Computed values

When CuNbF8 (P-1) is calculated with r2SCAN+rVV10, the V/N is 13.1 Å³/atom.
We ran DFT-HSE06 on half-Heusler zirconium nickel stannide (F-43m, no. 216) and found that its V/N is 18.9 Å³/atom. In the lab, it shows a volume of 19.04 Å³/atom (diffraction).
We ran DFT-r2SCAN on AlB2InO6 (R-3, no. 148) and found that its V/N is 9.1 Å³/atom.
When KMgP (P4/nmm, no. 129) is calculated with DFT-HSE06, the V/N is 24.9 Å³/atom.